Computed values

compound; space group; system; method; remark; cell volume per atom [Å³ per atom]; observed
Mg3BeTe4; #215; -; DFT-HSE06; -; 30.6; -
Sr2CoIrIn4; #38; -; DFT-HSE06; -; 23.8; -
Fe3RuGa12; #38; -; r2SCAN+rVV10; -; 15.9; -
RaIn2Br6; #146; -; HSE06+D3(BJ); -; 37.7; -
Sc2ZrInO; P4/mmm; -; DFT-r2SCAN; -; 17.7; -
SrIr2As2; #139; -; rev-vdW-DF2; -; 20.3; -
Cd4Zn2Se2TeS3; #1; -; DFT-PBEsol; -; 25.2; -
InGa2BSb4; Pm; +3% biaxial strain in the (001) plane; DFT-PBEsol; -; 28.2; -
Nb3Mo3N4; P4mm; -; PET-OMat-S (machine-learned potential); -; 11.9; -
Li3MgLa2Pd4; C222; -; PET-MAD-S 1.6 (machine-learned potential); -; 19.9; -
Mg3HgS3Te; #25; -; DFT-r2SCAN; -; 25.7; -
AlTe; R3m; -; rev-vdW-DF2; -; 31.4; -
Zr5Co4Cu; #123; -; PET-OMat-S (machine-learned potential); -; 16.4; -
copper(II) oxide (CuO); #131; -0.8% [100] uniaxial strain; DFT-HSE06; -; 10.8; unstrained CuO (C2/c): volume 10.13 Å³/atom (diffraction)
Hf2PtS5Se; #156; -; r2SCAN+D3(BJ)-ATM; -; 21.8; -
Ti2Sn; #139; -; r2SCAN+SOC; -; 18.2; Ti2Sn (P63/mmc): volume 17.81 Å³/atom (diffraction)
MnHgSe2; #166; -; DFT-PBEsol; -; 21.5; -
RbSc2Cl7; Cmmm; +1.5% biaxial strain in the (001) plane; r2SCAN+D3(BJ); -; 26.7; -
CeFe2P2; #139; -; DFT-HSE06; -; 13.8; -
MnNi3S4; #215; (110)-plane biaxial strain: -1.5%; DFT-PBEsol; -; 16.0; -
Cu3In; #139; -; optB88-vdW; -; 14.4; -
AuLaO2; #166; -; DFT-HSE06; -; 19.3; -
α-bismuth; -; -; PET-OMAD-S (machine-learned potential); -; 34.4; volume 35.07 Å³/atom (78 K, diffraction)
Rb2GeSeTe; P21/m; -; SevenNet-0 (machine-learned potential); doubtful: it relaxed to a cell whose proportions differ from the given one's by over 8%; 41.4; -
Rb4Pt2S2TeSe; Cm; -; DFT-HSE06; -; 29.7; -
ilmenite-type lithium metaarsenate; -; -; DFT-PBEsol; -; 9.6; volume 9.48 Å³/atom (diffraction)
Pd8SnGe; #12; -; DFT-r2SCAN; -; 16.6; -
MgHgZn2O4; #25; -; DFT (LDA); -; 12.6; -
L10 CdPt; -; -; MS-PBEl; -; 16.9; -
ScIn2AlN4; #38; 8 GPa; DFT-PBEsol; -; 13.1; -
NbPt; Pmma; +0.8% uniaxial strain along [001]; DFT-PBEsol; -; 16.0; -
NaSnAlF6; #1; -; DFT-PBEsol; -; 14.4; -